First-principles data

We ran HSE06 on Hg<sub>2</sub>GeS<sub>4</sub> (Pmn2<sub>1</sub>) and found that its computed direct gap E<sub>g</sub>^dir is 2.12 eV.

When VCs<sub>2</sub>OF<sub>5</sub> (I4mm) is calculated with HSE06, the computed direct gap E<sub>g</sub>^dir is 4.95 eV.

In experiments on SbO2 (Pna21), the band gap is 3.26 eV (powder, UV-vis absorption at room temperature). When beta-SbO2 (C2/c) is calculated with HSE06, the computed direct gap E<sub>g</sub>^dir is 3.66 eV.

We ran HSE06 on BaMn2N2 (I4/mmm) and found that its computed direct gap E<sub>g</sub>^dir is 1.34 eV.

We ran HSE06 on InScCs<sub>2</sub>Br<sub>6</sub> (Fm-3m) and found that its computed direct gap E<sub>g</sub>^dir is 3.02 eV.

In experiments on Nb2CaO6 (Pbcn), the density is 4.72 g/cm³. When Nb<sub>2</sub>CaO<sub>6</sub> (P-3) is calculated with HSE06, the computed direct gap E<sub>g</sub>^dir is 5.49 eV, the ρ is 4.45 g/cm3 and the formation energy ΔE<sub>cp</sub> relative to the most competing phases is 22 meV atom⁻¹.

When YTlGe<sub>2</sub>O<sub>7</sub> (C2) is calculated with HSE06, the computed direct gap E<sub>g</sub>^dir is 3.65 eV and the ρ is 5.97 g/cm3.

When AuPO<sub>4</sub> (C2/c) is calculated with HSE06, the computed direct gap E<sub>g</sub>^dir is 3.53 eV.

When Cs2GeO3 (Cmce) is calculated with HSE06, the computed direct gap E<sub>g</sub>^dir is 4.81 eV.

As measured, PbBa2O4 (I4/mmm) has a density of 7.34 g/cm³ (tetragonal). When K2NiF4-type PbBa<sub>2</sub>O<sub>4</sub> is calculated with HSE06, the computed direct gap E<sub>g</sub>^dir is 3.28 eV and the ρ is 7.37 g/cm3.

We ran HSE06 on CrLiSe<sub>2</sub> (R-3m) and found that its computed direct gap E<sub>g</sub>^dir is 2.18 eV.

We ran HSE06 on thenardite-type Ag<sub>2</sub>SO<sub>4</sub> and found that its computed direct gap E<sub>g</sub>^dir is 3.29 eV.

We ran HSE06 on Be<sub>2</sub>MgP<sub>2</sub> (P-3m1) and found that its computed direct gap E<sub>g</sub>^dir is 3.51 eV.

When SmTaO4 (C2/c) is measured, the optical gap is 3.68 eV (diffuse reflectance). When SmTaO4 (P2/c) is calculated with HSE06 (remark: 4f levels left out), the computed direct gap E<sub>g</sub>^dir is 6.02 eV and the computed SOC-corrected band gap is 5.57 eV.

When AlAuS<sub>2</sub> (R-3m) is calculated with r²SCAN+rVV10, the computed direct gap E<sub>g</sub>^dir is 2.43 eV.

We ran HSE06 on KCs<sub>2</sub>As (P6<sub>3</sub>/mmc) and found that its computed direct gap E<sub>g</sub>^dir is 0.87 eV.

When VO<sub>2</sub>F (Pna2<sub>1</sub>) is calculated with HSE06, the computed direct gap E<sub>g</sub>^dir is 3.52 eV.

We ran HSE06 on Bi<sub>2</sub>Ir<sub>2</sub>NbSc (I-42d) and found that its computed direct gap E<sub>g</sub>^dir is 1.41 eV.

Experiment gives BiHg4Se2Cl5 (P21/c) a band gap of 2.53 eV (powder, diffuse reflectance). We ran HSE06 on BiHg4Se2Cl5 (P21/c) and found that its computed direct gap E<sub>g</sub>^dir is 3.14 eV.

We ran HSE06 on DySbOSe<sub>2</sub> (Pmn2<sub>1</sub>) (remark: 4f levels left out) and found that its computed direct gap E<sub>g</sub>^dir is 0.22 eV.

We ran r²SCAN+rVV10 on SrCsPSeS<sub>3</sub> (Pnma) and found that its computed direct gap E<sub>g</sub>^dir is 2.54 eV.

We ran HSE06 on KTa(BO3)2 (R-3) and found that its computed direct gap E<sub>g</sub>^dir is 5.17 eV, its ρ is 4.37 g/cm3 and its formation energy ΔE<sub>cp</sub> relative to the most competing phases is 10 meV atom⁻¹.

When GeNb2O6 (Cc) is calculated with HSE06, the computed direct gap E<sub>g</sub>^dir is 2.74 eV.

When Ga2ICl7 (C2) is calculated with HSE06, the computed direct gap E<sub>g</sub>^dir is 3.06 eV.

We ran HSE06 on Mg6SbPN2 (P4/mmm) and found that its computed direct gap E<sub>g</sub>^dir is 1.69 eV, its computed SOC-corrected band gap is 1.61 eV, its ρ is 3.54 g/cm3 and its formation energy ΔE<sub>cp</sub> relative to the most competing phases is 21 meV atom⁻¹.

We ran HSE06 on ordered Cs<sub>2</sub>Te<sub>0.5</sub>S<sub>2.5</sub> (Cm) and found that its computed direct gap E<sub>g</sub>^dir is 2.26 eV.

When ZrMg<sub>2</sub>Ca<sub>2</sub>N<sub>4</sub> (R-3m) is calculated with PBEsol, the computed direct gap E<sub>g</sub>^dir is 1.63 eV.

When CdCa<sub>2</sub>Sb<sub>2</sub> (Cmc2<sub>1</sub>) is calculated with HSE06, the computed direct gap E<sub>g</sub>^dir is 1.24 eV and the ρ is 4.81 g/cm3.

When BeCu<sub>2</sub>SiSe<sub>4</sub> (I-42m) is calculated with r2SCAN, the computed direct gap E<sub>g</sub>^dir is 1.02 eV.

When IrPS (Pmn2<sub>1</sub>) is calculated with HSE06, the computed direct gap E<sub>g</sub>^dir is 2.92 eV.

Measurements on CoAs2 (P21/c) find a band gap of 0.35 eV (thermal gap, approximate). We ran HSE06 on CoAs<sub>2</sub> (P2<sub>1</sub>/c) and found that its computed direct gap E<sub>g</sub>^dir is 0.40 eV.

When ZrPdSe<sub>2</sub>S<sub>2</sub> (R-3m) (no spin) is calculated with r²SCAN+rVV10, the computed direct gap E<sub>g</sub>^dir is 0.95 eV.